crystal	space group	case	functional	remark	result	lab value
W2AlN	No. 194	(10-10) facet, 9.8 Å film	PBE	-	average nearest-neighbor distance 2.244 Å; slab thickness between the outermost nuclei 9.843 Å; shortest interatomic distance d_min 2.069 Å	-
Ag3Pd	No. 221	V_{Ag}⁰, 32-atom cell, Ag-rich	PBEsol	doubtful: it includes the strain energy of another functional's geometry	formation energy E_f 1.7 eV	-
wurtzite zinc telluride	-	(10-10) facet, 14.8 Å film	rev-vdW-DF2	-	calculated energy gap 1.5 eV	ZnTe (P63mc): band gap 2.3 eV (nanostructure, micro-photoluminescence of single nanowires at room temperature)
TiPdSi2	P21/m	(010) surface, 7.0 Å film	PBEsol	-	WF 4.5 eV	-
fcc titanium	-	(110) facet, 18.6 Å film	MEAM (force field)	-	surface energy σ 2.3 J/m²	Ti (P63/mmc): mean surface energy 1.7 J/m²
zinc chromite	No. 141	H_{O}, 1 in 16	PBE0	-	calculated electronic gap between occupied and empty levels 2.098 eV; M_tot per cell 1 μB; largest local magnetic moment (spin contribution) 3.422 μB	-
In2Al2P3As	No. 6	P_{As}⁰, 32-atom cell, from the pure elements	PBE	doubtful: it includes the strain energy of another functional's geometry	formation energy E_f -0.3 eV	-
Ga4Te2SeS	Cm	-	r²SCAN+D3(BJ)-ATM	-	calculated energy gap 1.1 eV	-
RbNaTiF6	No. 216	(110) facet, 9.0 Å film	HSE06	-	calculated minimum vertical band gap 6.328 eV	-
FeNbSe4	No. 8	ultrathin sheet, 1 layer	PBE+D3(BJ)	-	WF 4.7 eV	-
BaSr3F4I4	-	ultrathin sheet	MACE-MPA-0 (machine-learned potential)	-	mean in-plane stiffness (2D Young's modulus) 38.51 N/m	-
Ga2Al3PAs4	No. 119	(100) facet, 6.0 Å film	PBEsol	-	E_vac − E_CBM 5.1 eV	-
Ni2InSb	Pmn21	(100) surface, 7.7 Å film	PBE	-	surface energy σ 1.1 J/m²	-
PdSe2	Pa-3	(010) surface, 6.4 Å film	CHGNet 0.3.0 (machine-learned potential)	-	surface energy σ 0.0 J/m²	-
HfPtS2Se2	No. 44	(110) facet, 10.6 Å film	PET-OMat-S (machine-learned potential)	-	surface energy σ 0.5 J/m²	-
Al2PAs	No. 160	(11-20) facet, 9.9 Å film	WC	doubtful: it includes the strain energy of another functional's geometry	surface energy σ 0.9 J/m²	-